[PET-OMat-S (machine-learned potential)] CaLi2AsP [Cm]: volume = 18.2 A^3/atom
[SCAN+rVV10] C40 CrSi2, ε_[11-20] = -2%, uniaxial: calculated Eg = 0.65 eV [expt.: unstrained CrSi2 (hexagonal C40, P6222): band gap = 0.4 eV (quoted from earlier experiments)]
[r²SCAN+D3(BJ)] V4SeS3Te4 [Cm]: ⟨d⟩ from the V site to its 6 NNs = 2.556 Å
[LDA] BiInK2I6 [R3]: calculated min. direct gap = 1.367 eV
[r2SCAN] Ba4GeBr10 [I4/m] (remark: doubtful): harmonic average of the effective mass of holes over crystal directions = 1.010 m₀
[HSE06] Ca3GeO [Imma]: calculated min. direct gap = 0.618 eV [expt.: band gap = 0.8 eV (powder, diffuse reflectance)]
[HSE06] Ni2PdWGe2 [P4mm], shear strain of +1.12% between the [110] and [001] directions: calculated Eg = 0.00 eV
[HSE06] AlB2N2P [P3m1]: length of lattice vector a = 2.963 Å, lattice parameter c = 14.79 Å, mass per unit volume = 3.176 g/cc, mean nearest-neighbour distance = 1.703 Å, shortest center-to-vertex distance in the B coordination polyhedron = 1.519 Å, first-shell B bond distance (max.) = 1.964 Å
[PET-MAD-S 1.6 (machine-learned potential)] Cd6HgSe5Te2 [R3m]: elastic tensor component C44 = 13.21 GPa, Voigt-Reuss-Hill Poisson ratio ν_VRH = 0.348, aggregate compressional wave velocity VP = 3.298 km/s, polycrystalline transverse sound velocity = 1.592 km/s, Debye temperature from elastic constants = 170.2 K
[PBEsol] LiAuS [Cmcm]: mass per unit volume = 6.874 g/cc, mean nearest-neighbour distance = 2.353 Å, length of lattice vector a = 4.693 Å, unit-cell parameter b = 6.441 Å, lattice parameter c = 7.543 Å, ⟨d⟩ from the Li site to its 3 NNs = 2.471 Å
[OFR2] Pd2Pt2Ba2P3 [I-4m2]: density of states N(E) averaged over approximately EF ± 0.2 eV = 0.450 states/eV per atom
[MACE-MPA-0 (machine-learned potential)] Cu5Pd4 [Immm]: compression modulus = 144 GPa
[PBEsol] Zn2Au2F7 [C2/m] (remark: without LO-TO splitting): highest phonon wavenumber at q = 0 (without LO–TO splitting) = 560 1/cm
[LDA] C7H13ClN2O5 [P21/c], +2.4% shear strain between [001] and [010]: tangential stress = 0.109 GPa
[PET-OMAD-S (machine-learned potential)] CdAs2 [I4122], -0.8% biaxial strain in the (100) plane: volume = 24.7 A^3/atom
[MACE-MPA-0 (machine-learned potential)] Os2Y2CGe2 [C2/m] (remark: without LO-TO splitting): highest phonon wavenumber at q = 0 (without LO–TO splitting) = 874 1/cm
[PBEsol] tetragonal Pb3O4, ε_[110] = -2.4%, uniaxial: volume = 18.3 A^3/atom [expt.: unstrained Pb3O4 (P42/mbc): volume = 18.20 Å³/atom (293 K, diffraction)]
[PET-OMAD-S (machine-learned potential)] Zn3Se2Te [P31m]: compression modulus = 56 GPa
[PBEsol+DMFT] Mn4VFeSi2N2 [I422]: largest long-lived d-shell local moment in the paramagnetic state = 1.043 μB, highest instantaneous on-site magnetic moment of the d electrons = 2.193 μB, ratio of the quasiparticle effective mass to the band mass = 2.217
[r2SCAN] HfTi2Zn2Al2 [C2/m], +2.25% biaxial strain in the (001) plane: first-shell Ti bond distance (max.) = 2.985 Å, strain perpendicular to the (001) plane = -1.409 %
[r2SCAN] Al2NiRu [P4/mmm], ε_biax = +3% in the (100) plane, all other strains zero: mean nearest-neighbour distance = 2.560 Å, shortest center-to-vertex distance in the Ni coordination polyhedron = 2.560 Å, first-shell Ni bond distance (max.) = 2.609 Å
[HSE06+D3(BJ)] C16H30Si2 [P-1], under an applied pressure of 0.5 GPa: lowest zone-center optical phonon frequency (negative if imaginary) = 51.24 1/cm
[WC] Au2CuSn3 [R-3c]: density of states N(E) averaged over approximately EF ± 0.4 eV = 0.359 states/eV per atom
[HSE06+D3] Al2Cd2Se3Te2 [P-3m1], +3% biaxial strain parallel to (0001): strain perpendicular to the (0001) plane = -1.834 %
[PBEsol] MnVZr2Ge2 [P-4m2] (remark: doubtful): G_Hill = 73.12 GPa, polycrystalline Young's modulus (Hill) = 188.5 GPa, elastic tensor component C11 = 203.7 GPa, elastic tensor component C12 = 150.4 GPa, elastic tensor component C13 = 86.34 GPa, elastic tensor component C33 = 289.3 GPa
[HISS] Sn4AgAu15 [P4/mmm]: density of states N(E) averaged over approximately EF ± 0.4 eV = 0.271 states/eV per atom
[WC] Cu2CdO4 [I41/a] (remark: doubtful: it includes the strain energy of another functional's geometry): heat of formation = -0.72 eV atom⁻¹
[PBEsol] AlAs [Cmcm]: volume = 18.1 A^3/atom [expt.: AlAs (F-43m): volume = 22.67 Å³/atom (diffraction)]
[TM] Ga2HgCoSr [P4/mmm]: volume = 20.9 A^3/atom
[r2SCAN] Sc3Co2Zn [P4/mmm]: density of states N(E) averaged over approximately EF ± 0.2 eV = 0.438 states/eV per atom, degree of spin polarisation around EF = 33.94 %, G_Hill = 58.86 GPa, polycrystalline Young's modulus (Hill) = 145.2 GPa, elastic tensor component C11 = 167.2 GPa, elastic tensor component C12 = 46.71 GPa
[PBEsol] In3Pu [P4/mmm] (remark: not the ground state): length of lattice vector a = 4.574 Å, lattice parameter c = 4.588 Å, mass per unit volume = 10.18 g/cc, mean nearest-neighbour distance = 3.234 Å, shortest center-to-vertex distance in the In coordination polyhedron = 3.234 Å, first-shell In bond distance (max.) = 3.239 Å [expt.: In3Pu (partially ordered AuCu3 type, Pm-3m): density = 9.9 g/cm³ (X-ray)]
[PBEsol] Al5CuRu4 [P4/mmm], ε_[100] = -3%, uniaxial: volume = 13.1 A^3/atom